Calculated properties

Calculations on wurtzite GaP (P63mc, #186) (uniaxial [11-20] strain of +1.6%) with DFT (r2SCAN) yield an energy relative to the unstrained cell of 2.276 meV/atom and a uniaxial stress, positive in tension of 2.359 GPa.
With GFN1-xTB (tight binding), we obtain for W3S5Te (Cm, #8) (remark: doubtful: it relaxed to a cell whose proportions differ from the given one's by over 8%) a volume of 17.5 Å³/atom.
Calculations on CsYSnCl6 (P312) (-0.75% biaxial strain in the (0001) plane) with DFT (r2SCAN) yield a volume of 37.9 Å³/atom.
Calculations on In2GaAlSb4 (Pm) with hybrid DFT (HSE06) yield a computed smallest direct gap of 0.437 eV.
With DFT-PBEsol, we obtain for RbIF (I4/mmm, #139) a volume of 29.7 Å³/atom.
Calculations on GaP2 (Pa-3, #205) with DFT-PBEsol (remark: doubtful) yield a density of states within about 0.4 eV of the Fermi level of 0.433 states/eV per atom.
Calculations on Cd3Mg3Se5Te (P3m1) with TASK yield a computed smallest direct gap of 2.367 eV.
With rVV10, we obtain for N2S3O2 (C2/c, #15) a volume of 16.9 Å³/atom.
With DD-RSH-CAM, we obtain for InGaAl3P5 (R3m, #160) a computed smallest direct gap of 2.315 eV.
Calculations on ordered W0.5Mo0.5 (Fd-3m, #227) with PBEsol+DMFT yield a largest lasting moment of a d shell in the paramagnet of 0.031 μB, a largest instantaneous moment of a d shell of 1.729 μB and a mass enhancement of the quasiparticles of 1.047.
With DFT (LDA), we obtain for Ti2IrSi3 (P4/mmm) a computed band gap of 0.00 eV.
Experimentally, unstrained VNi2 (Immm) has a volume of 11.57 Å³/atom (diffraction). Calculations on Pt2Mo-type VNi2 (Immm) (-1.6% biaxial strain in the (010) plane) with DFT-PBEsol yield a volume of 10.9 Å³/atom.
Calculations on TiWMo2Si8 (Pmmm, #47) with DFT-PBEsol (remark: without LO-TO splitting) yield a top optical phonon of 430 cm-1.
With DFT-PBEsol, we obtain for MgZrIrRh (F-43m, #216) an energy of formation of -0.75 eV/atom.
Calculations on LiCrO2 (Cmcm, #63) with DD-r2SCANH yield a net moment of 0.00 μB/atom.
Calculations on GaAlBAs3 (P3m1, #156) (ε_biax = -3% in the (0001) plane) with PBEsol+SOC yield a computed band gap of 0.22 eV.
With DFT-PBEsol, we obtain for BaAlAs2O8 (P-3m1, #164) a lowest optical phonon at the zone centre (negative if imaginary) of -66.28 cm⁻¹.
Calculations on Al3BN2P2 (P-4m2) with MACE-MPA-0 (machine-learned potential) yield an energy of formation of -0.79 eV/atom.
Calculations on KNaPH (P3m1, #156) with MACE-MPA-0 (machine-learned potential) yield a volume of 22.9 Å³/atom.
Calculations on Ba2InAlO5 (Imma, #74) with DFT (r2SCAN) yield a lowest optical phonon at the zone centre (negative if imaginary) of 81.09 cm⁻¹.
With hybrid DFT (HSE06), we obtain for MgYPdCu (F-43m, #216) a density of states within about 0.2 eV of the Fermi level of 0.527 states/eV per atom and a mean Fermi velocity of 7.302 10⁵ m/s.
With HISS, we obtain for MgBeCu2F8 (P-1, #2) a longitudinal speed of sound in a polycrystal of 5.769 km/s, a transverse speed of sound in a polycrystal of 3.238 km/s and an elastic Debye temperature of 493.3 K.
Calculations on Nb2Cr3Mo (R-3m, #166) (ε_biax = +0.5% in the (0001) plane) with hybrid DFT (HSE06) (remark: without LO-TO splitting) yield a top optical phonon of 395 cm-1.
With PET-OMat-S (machine-learned potential), we obtain for Ga2AlN2As (Imm2, #44) an elastic Debye temperature of 484.4 K.
With HLE17, we obtain for Ta2AlC MAX phase (P63/mmc, #194) a density of states within about 0.2 eV of the Fermi level of 0.373 states/eV per atom.
Calculations on SrYSi4 (I-4m2, #119) with MS-B86bl yield a volume of 21.3 Å³/atom.
With DFT-PBEsol, we obtain for Ni3Sn-type Ti3In a lowest optical phonon at the zone centre (negative if imaginary) of 84.30 cm⁻¹.
Calculations on Pb5Se4Te (C2/m) (+1.5% uniaxial strain along [001]) with DFT (r2SCAN) (remark: without LO-TO splitting) yield a top optical phonon of 133 cm-1.
Calculations on HfWPt4 (Pmmm, #47) with vdW-DF-cx yield a density of states within about 0.2 eV of the Fermi level of 0.510 states/eV per atom.
In the lab, unstrained ZnS (F-43m) shows a volume of 19.78 Å³/atom (diffraction). Calculations on zinc-blende ZnS (F-43m) (+2% biaxial strain in the (110) plane) with PET-MAD-S 1.6 (machine-learned potential) yield a volume of 20.1 Å³/atom.
With DFT-PBEsol, we obtain for C49 ZrSi2 (uniaxial [100] strain of -1.5%) a lowest optical phonon at the zone centre (negative if imaginary) of 160.9 cm⁻¹.
Calculations on ScInGaN3 (P3m1) (+1.5% uniaxial strain along [0001]) with DFT (r2SCAN) yield a lattice constant a of 3.169 Å, a lattice constant c of 7.794 Å, a density of 6.651 g/cm³, a mean distance to the nearest neighbour of 2.221 Å, a shortest distance from In to its first shell of neighbours of 2.303 Å and a longest distance from In to its first shell of neighbours of 2.321 Å.